Calculated properties

HSE06 hybrid DFT gives Sr2Ni2Ru2Si3Ge in C2, #5 ((001) in-plane biaxial strain of -0.75%) a volume per atom of 17.3 A^3/atom. r2SCAN meta-GGA predicts that Ga2AlPAs2 in I-4m2 has a lattice constant a of 3.957 Å, a c lattice constant of 16.80 Å, a D_calc of 4.383 g/cm3 and a nearest-neighbor distance averaged over all atoms of 2.414 Å. r2SCAN meta-GGA predicts that TaZn in P4/mmm, #123 (remark: doubtful) has an intraband plasma frequency ω_p (E ∥ c) of 3.756 eV. r2SCAN meta-GGA gives InAs in P42/mnm (remark: without LO-TO splitting) a top zone-centre optical mode of 234 cm-1. Experiment gives InAs (F-43m) a highest zone-centre phonon of 216.3 cm⁻¹ (Raman line scan). r2SCAN meta-GGA gives ScAsO4 in P2/c, #13 a formation enthalpy of -2.39 eV per atom. r2SCAN+rVV10 gives Rb2SrPb2Se4 in C2/m a formation enthalpy of -1.25 eV per atom. DFT (PBEsol) gives LuGa4N5 in I4/m, #87 a directionally averaged hole effective mass (harmonic mean) of 0.407 m_0, an isotropic shear modulus μ (Hill approximation) of 119.8 GPa, a Hill-averaged Young's modulus of 301.2 GPa, a single-crystal elastic constant C11 of 389.8 GPa and a single-crystal elastic constant C12 of 141.0 GPa. DFT-LDA gives NbVB2 in Amm2, #38 a formation enthalpy of -0.82 eV per atom. rMS-RPBEl predicts that YAgSSe in R-3m, #166 has an electron effective mass m* of 0.33 m_0. DFT-LDA gives HfTi4S4Se6 in P3m1, #156 an electronic density of states near the Fermi level (within about 0.4 eV) of 0.381 states/eV per atom. MACE-MPA-0 (machine-learned potential) gives Al2VAsO8 in F-43m, #216 a volume per atom of 11.2 A^3/atom. r2SCAN meta-GGA predicts that BaAl2S4 in I422, #97 has an electron effective mass m* of 0.64 m_0. HSE06 hybrid DFT predicts that BeZnGe2As4 in I-42m, #121 has a theoretical direct gap E_g,dir of 0.731 eV and a directionally averaged hole effective mass (harmonic mean) of 0.143 m_0. WC gives PbTe in P63/mmc a volume per atom of 41.3 A^3/atom. Experimentally, PbTe (Fm-3m) has a volume of 33.60 Å³/atom (diffraction). DFT (PBEsol) predicts that Sc2PdCu in P4/mmm has a lowest zone-centre optic mode frequency (negative when imaginary) of 108.6 cm-1, a phonon contribution to the c-axis resistivity at 300 K of 19.20 micro-ohm cm and a 300 K electron mean free path of 5.209 nm. SCAN+rVV10 gives CdTe (+4.5% uniaxial deformation along [110]) an E_strain of 6.719 meV/atom and a stress along the uniaxial loading direction (positive for tension) of 1.703 GPa. Stillinger-Weber (force field) predicts that HgZn2SeTe2 in Imm2, #44 (+1% [010] uniaxial strain, lateral dimensions fixed) (remark: without LO-TO splitting) has a top zone-centre optical mode of 299 cm-1. r2SCAN meta-GGA predicts that Cs2InBiIBr5 in P1, #1 (remark: doubtful) has a formation enthalpy of -1.42 eV per atom. HSE06 hybrid DFT gives MgZn2Se3 in I-4m2, #119 ((001) in-plane biaxial strain of -1%) a theoretical energy gap of 2.77 eV. HSE06 hybrid DFT gives TaMoRuPt in Pmmm, #47 an electronic density of states near the Fermi level (within about 0.2 eV) of 0.524 states/eV per atom and a mean Fermi velocity ⟨v_F⟩ of 7.607 10⁵ m/s. r2SCAN+SOC gives Sc2Al3Ge in R-3m, #166 a volume per atom of 17.6 A^3/atom. DFT-LDA predicts that Pb3HgSe2Te2 in R3m, #160 (remark: doubtful: the gap is so narrow that the bands may be crossed or inverted) has a theoretical direct gap E_g,dir of 0.515 eV. B3PW91 predicts that K2GeBr4 in C2/m, #12 ((001) in-plane biaxial strain of -0.5%) has a theoretical direct gap E_g,dir of 3.818 eV. r2SCAN meta-GGA predicts that MgGa2PbN4 in I-42m has a single-crystal elastic constant C13 of 121.9 GPa, a single-crystal elastic constant C33 of 222.2 GPa, a single-crystal elastic constant C44 of 108.8 GPa, a Poisson's ratio from the Hill-averaged bulk and shear moduli of 0.285, a polycrystalline longitudinal sound velocity of 6.114 km/s and a shear sound speed (polycrystalline) of 3.351 km/s. DFT (PBEsol) predicts that WGe2 in I4/mmm, #139 has a bulk modulus of 192 GPa. MACE-MPA-0 (machine-learned potential) gives Al2B2NAs3 in Cm an isotropic shear modulus μ (Hill approximation) of 22.41 GPa, a Hill-averaged Young's modulus of 58.72 GPa, a Poisson's ratio from the Hill-averaged bulk and shear moduli of 0.310, a polycrystalline longitudinal sound velocity of 4.565 km/s, a shear sound speed (polycrystalline) of 2.394 km/s and a Θ_D (elastic) of 311.9 K. r2SCAN+SOC gives Y3CuPbS7 in P6_3, #173 a directionally averaged hole effective mass (harmonic mean) of 0.956 m_0. r2SCAN meta-GGA gives Hf2O in P-3m1, #164 (at the lattice parameters of Ti2O) an electron-phonon resistivity at 300 K of 13.0 micro-ohm cm. r2SCAN meta-GGA gives Hg3In3As2PSe3 in Cm, #8 ((010) in-plane biaxial strain of +3%) (remark: without LO-TO splitting) a top zone-centre optical mode of 303 cm-1. DFT (PBEsol) predicts that Ba2IrO4 in I4/mmm, #139 ((110) in-plane biaxial strain of +1%) (remark: without LO-TO splitting) has a top zone-centre optical mode of 589 cm-1. DFT (PBEsol) gives B3PAsSb in P3m1, #156 ((0001) in-plane biaxial strain of -1.5%) a lowest zone-centre optic mode frequency (negative when imaginary) of 102.1 cm-1, an orientation-averaged phonon thermal conductivity at 300 K of 222.4 W/m·K, a κ_L perpendicular to c at 300 K of 275.7 W/m·K, a lattice thermal conductivity parallel to c (300 K) of 115.7 W/m·K and an orientation-averaged phonon thermal conductivity at 300 K for isotopically pure material of 262.6 W/m·K. rMS-RPBEl predicts that Al2B3N5 in I-4m2, #119 (external pressure of 10 GPa) has a theoretical direct gap E_g,dir of 3.551 eV.